Computed values

MnPd3Co3Pt in P4mm by PBEsol => volume 13.0 Å³ per atom
PtSSe₃Zr in Pm by r²SCAN+D3(BJ) => volume 22.4 Å³ per atom
orthorhombic tridymite (SiO2) in C2221, +1% uniaxial strain along [100] by Tersoff (force field) => volume 15.8 Å³ per atom [measured: unstrained SiO2 (C2221): volume = 15.08 Å³/atom (diffraction)]
Hf₃Ir₂Nb₃Ru₄ in P4/mmm by HSEsol => volume 16.0 Å³ per atom
Ag₂Co₃Cu in C2/m by PBEsol => volume 12.8 Å³ per atom
CaFeRaS₆Sr in F4̄3m, spins alternating (111) planes by PBEsol => volume 22.7 Å³ per atom
Nb₄W₅ in I4/mmm, +3.6% uniaxial strain along [110] by r²SCAN+D3(BJ)+SOC => volume 16.7 Å³ per atom
CPV₃ in Cmcm, +1% biaxial strain in the (001) plane by PBEsol => volume 11.2 Å³ per atom
Au₃Cu in Pmmn by EAM (force field) => volume 15.3 Å³ per atom [measured: Au3Cu (Pm-3m): volume = 15.58 Å³/atom (diffraction)]
Ru₈W in I4/mmm by r²SCAN+rVV10 => volume 13.7 Å³ per atom
Au₂CoSc₃ in P4/mmm by LDA => volume 16.9 Å³ per atom
CsCl-type scandium arsenide in Pm3̄m by rSCAN => volume 19.3 Å³ per atom [measured: ScAs (Fm-3m): volume = 20.39 Å³/atom (diffraction)]